Compound, Space group, Case, Theory, Remark, Calculated band-gap energy [eV], experimental value
Al2Be8CoIr, P-4m2, under 1.5 GPa, DFT-r2SCAN, -, 0.5, -
CuGa2PtSr, P4/nmm, (001)-plane biaxial strain: +0.5%, DFT-HSE06, -, 0.0, -
As2BaNa4, R-3m, (10-10)-plane biaxial strain: +2%, DFT-HSE06, -, 1.1, -
BaLi2O4Si, I-42m, (100)-plane biaxial strain: -1%, DFT-HSE06, -, 6.5, -
AsCu2LaP, Fmm2, -, MGGAC, -, 0.0, -
C4H16Cl4FeN2, P21/c, at 1 GPa, HISS, -, 5.1, -
C2H12F6N2Si, C2/c, under 3 GPa, GW (G0W0 from r2SCAN), -, 11.3, -
ordered Ba0.5Sr0.5F, R-3m, -, DFT (LDA), -, 0.0, -
I3Sb, P-31m, -, DFT-HSE06, -, 2.3, I3Sb (R-3): band gap = 2.3 eV
MoO6Sr3, C2/m, under 20 GPa, GW (G0W0 from r2SCAN), -, 4.0, -
Al5Cu2Ta, I4/mmm, under 6 GPa, WC, -, 0.0, -
Pt5Au, P-62m, -, DFT-r2SCAN, -, 0.0, -
BaAl2ZrO6, R32, -, DFT (LDA), -, 3.1, -
ordered In0.6Ga0.4As0.2Sb0.8, R3m, -, DFT-PBEsol, -, 0.0, -
BaPdSr3, I4mm, -, DFT-HSE06, -, 0.0, -
V7Mo, I4/mmm, -, OFR2, -, 0.0, -
Fe3MnPdPt5, Pmm2, -, DFT-r2SCAN, not the ground state, 0.0, -
CuHg2InS4, Pmn21, -, r2SCANh+SOC, -, 0.6, -
CS14, R-3m, under 1.5 GPa, DFT (LDA), -, 2.0, -
KCu4S3, P4/mmm, -2% biaxial strain in the (001) plane, HSE03, -, 0.0, "unstrained KCu4S3 (P4/mmm): band gap = 0 eV (metallic, no gap)"
AlLa4O12Y3, P-1, (100)-plane biaxial strain: +1.2%, GW (G0W0 from HSE06), "doubtful: the run may have ended in a false, metastable or unconverged electronic or spin state", 6.6, -
Au2Ge2Sm, I4/mmm, -, TM, -, 0.0, -
HfO6PtSr2, C2/m, -, HSE03, -, 3.2, -
TaNO, C2/m, "+1.6% biaxial strain in the (100) plane, other dimensions held", DFT-PBEsol, -, 2.0, "unstrained TaNO (C2/m): optical gap = 2.15 eV (roughly, at an unstated temperature)"
C23H12F3NO6Se4, P-1, -, HSE06+D3(BJ), -, 1.8, -
S6TiZr2, P-31c, -, r2SCAN+rVV10, -, 0.8, -
MgCdHg2Se4, P3m1, -1% biaxial strain in the (0001) plane, r2SCANh, -, 0.6, -
Pb4S3Se2Sn, I4/mmm, (110)-plane biaxial strain: +2.4%, LAK, -, 0.7, -
CuInS2, Fdd2, ordered I-42d structure, GW (G0W0 from HSE06), -, 1.0, "CuInS2 (chalcopyrite, I-42d): band gap = 1.54 eV (298 K)"
Ba2OS, C2/m, "P2/m chemical order, 25% hetero-pairs", DFT-HSE06, -, 3.2, -
La6PSb3Se2, C2/m, -, DFT-HSE06, -, 0.0, -
LuO4Sb, I41/amd, -, SCAN, -, 2.7, -